First-principles data

compound & symmetry & system & theory & remark & result & expt. \\
\hline
orthorhombic KLaYMnO₅ & Imm2 & - & DFT-r2SCAN & - & average distance from La to its 7 nearest neighbors 2.450 Å & - \\
LaAt₃ & - & I(At) center (2-fold site) in a sheet, 1-in-24 replacement & SOGGA & - & ionisation energy 5.45 eV & - \\
tetragonal CaRu₂P₂ & I4/mmm & Mg(Ca) center, 1-in-5 replacement & DFT-PBEsol & - & substitution energy E_sub 1.40 eV & - \\
monoclinic InAlPAs (010) & Cm & 6.1 Å thick layer & DFT-r2SCAN & - & ionisation energy 5.55 eV & - \\
tetragonal Ga₅PAs₂Sb₂ & I4̄m2 & neutral v(Sb) center, cell size N_atoms = 30 & DFT-HSE06 & - & calculated widest band gap in the vicinity of the Fermi level 0.426 eV; calculated energy gap between occupied and unoccupied states 0.000 eV & - \\
MgRh2 & Fd-3m & Ca substituting for Mg, 1 in 8 & DFT-r2SCAN & - & mean density of states in a window of roughly ±0.4 eV centred on EF 0.889 states/eV per atom & - \\
monoclinic LuSc₃C₃ & Cc & - & DFT-r2SCAN & - & K0 113 GPa & - \\
Ti₂VSn & - & film with its surfaces parallel to the (110) planes, thickness: approx. 12 Å, indexing: ordered cell, substitution: Ge for outermost Sn & DFT-PBEsol & - & net spin moment 0.27 μ_B/atom & - \\
CdCl2-type CoCl₂ & - & two-dimensional structure, number of layers: 3 & PBEsol+DMFT & - & maximum long-time d-shell magnetic moment in the paramagnetic phase 2.875 μB; max. instantaneous d moment 2.897 μB & - \\
orthorhombic Ba₃Sr₃Mg₂ (010) & Immm & 8.9 Å thick layer & DFT-HSE06 & doubtful: it includes the strain energy of another functional's geometry & surface formation energy 0.36 J/m2 & - \\
monoclinic KAuCl₄ & P2₁/c & - & DFT-r2SCAN & - & a 8.764 Å; unit-cell edge length b 6.411 Å; c 12.26 Å; ρ_calc 3.665 g/cm3; average nearest-neighbor distance 2.450 Å; conventional unit cell angle β 96.34 ° & a = 8.619, b = 6.35, c = 12.169 Å (178 K, X-ray diffraction, on the paper's own axes), density 3.75 g/cm³ (monoclinic) \\
tetragonal HgTlCl (100) & P4/nmm & 10.9 Å thick layer & WC & - & ionisation energy 4.89 eV & - \\
tetragonal SrCaTi₂O₆ (100) & I4̄2m & 10.8 Å thick layer & DFT (LDA) & - & CBM depth below vacuum 4.09 eV & - \\
cubic NbRu₂Al & Fm3̄m & Mo(Nb) center, 1-in-8 replacement & DFT-PBEsol & - & substitution energy E_sub 1.28 eV & - \\
tetragonal Ti₃Ta₂NbRu₆ & P4mm & W(Ta) center (site 2 of 2), 1-in-4 replacement & DFT (LDA) & doubtful: it includes the strain energy of another functional's geometry & substitution energy E_sub 1.14 eV & - \\
monoclinic Cd₂HgSe₂Te & Cm & P(Se) center (next to 2 Cd and 2 Hg), 1-in-12 replacement & DFT-HSE06 & - & calculated widest band gap in the vicinity of the Fermi level 0.776 eV; calculated energy gap between occupied and unoccupied states 0.000 eV & - \\
trigonal Zr₅Ge₃O & P3̄1m & - & SCAN & - & mean density of states in a window of roughly ±0.4 eV centred on EF 0.410 states/eV per atom & - \\
Ba2HfSe4 & P21/m & - & DFT-PBEsol & - & ΔEf -1.71 eV atom⁻¹ & - \\
Sr2MnO3Cl & P4/nmm & (100) surface, 5.8 Å film & r2SCAN+rVV10 & doubtful: it includes the strain energy of another functional's geometry & surface formation energy 1.12 J/m2 & - \\
SnGe7 & P-4m2 & neutral Ge vacancy (site 4 of 4), 32-atom cell, Sn-rich & WC & doubtful: it includes the strain energy of another functional's geometry & formation energy E_f 2.32 eV & - \\
B2 VRu & Pm3̄m & Pb(V) center, 1-in-16 replacement & DFT-r2SCAN & - & mean density of states in a window of roughly ±0.4 eV centred on EF 1.375 states/eV per atom & - \\
hexagonal TaCrAlC & P6̄m2 & neutral Alᵢ center, cell size N_atoms = 32 & DFT-PBEsol & - & max. displacement of host atoms 0.852 Å & - \\
HfTi7N8 & Cmmm & neutral Ti vacancy (site 3 of 4), 32-atom cell, from the pure elements & DFT-PBEsol & - & formation energy E_f 3.44 eV & - \\
trigonal ZrMo₂O₈ & P3̄m1 & - & HSE06+D3 & - & calculated VBM–CBM gap 4.74 eV & - \\
orthorhombic Cu₄Bi₄Hf₂O₈SeS₃ & Amm2 & - & SevenNet-l3i5 (machine-learned potential) & doubtful: the cell and its end members may not have kept one structure & formation energy referenced to the I4/mmm phases of Cu₂Bi₂HfO₄Se₂ and Cu₂Bi₂HfO₄S₂ 0.264 meV per atom & - \\
Pt2Pd3Cu & P4/mmm & neutral N interstitial, 54-atom cell, from the pure elements & PET-OMAD-S (machine-learned potential) & - & formation energy E_f 1.79 eV & - \\
orthorhombic ScAlGe (010) & Cmcm & 9.8 Å thick layer & MVS & - & WF 2.85 eV & - \\
Sr3Pd2Al9 & Immm & - & r2SCAN+D3(BJ)-ATM+SOC & - & mean density of states in a window of roughly ±0.4 eV centred on EF 0.363 states/eV per atom & - \\
orthorhombic ScCu₂Si (001) & Cmcm & 9.5 Å thick layer & WC & doubtful: it includes the strain energy of another functional's geometry & surface formation energy 2.12 J/m2 & - \\
In3GaSe4 & Cm & sheet, 2 layers & rVV10 & doubtful & CBM depth below vacuum 4.91 eV & - \\
Mg4Ag5Bi & P4/mmm & (110) surface, 9.5 Å film & HISS & doubtful: it includes the strain energy of another functional's geometry & surface formation energy 0.70 J/m2 & - \\
cotunnite HfO2 & Pnma & Ag substituting for Hf, 1 in 8 & DFT-r2SCAN & - & total spin magnetic moment of the cell 1 μB; maximum spin magnetic moment on a single atom 0.270 μB & - \\